skippenite (Bi2Se2Te) (R-3m) (+0.75% biaxial strain in the (0001) plane) was studied in rVV10, where its volume equals 32.1 Å³ per atom. As measured, unstrained Bi2Se2Te (R-3m) has a volume of 29.43 Å³/atom (diffraction).